Computed values

[r2SCAN] Y₂Ni₂Te (P6̄m2, #187), -2% equibiaxial strain in (0001): theoretical band gap = 0.00 eV
[HSE06+D3(BJ)] 1T-NbTe₂, uniaxial strain ∥ [11̄00]: -1.5%, transverse dimensions constant: theoretical band gap = 0.00 eV [experimental value: unstrained NbTe2 (C2/m): band gap 0 eV (a metal, no gap)]
[HSE06] Ti6Cd2Cu (Fmmm), +1.5% uniaxial strain along [010]: theoretical band gap = 0.00 eV
[r²SCAN+SOC] TaRu₅ (P4/mmm, #123), fixed TaCu₅ cell: theoretical band gap = 0.00 eV
[r²SCAN+SOC] NbAgCo₃Ni (R3m, #160), +1.5% equibiaxial strain in (0001): theoretical band gap = 0.00 eV
[vdW-DF-cx] CaPdAl6 (P4/mmm), -2.4% biaxial strain in the (001) plane: theoretical band gap = 0.00 eV
[HSE06] In₂Al₂NP₃ (Pmm2, #25), ε_[010] = -1.5%, uniaxial: theoretical band gap = 0.81 eV
[BLYP] WIr3 (Pm-3m): theoretical band gap = 0.00 eV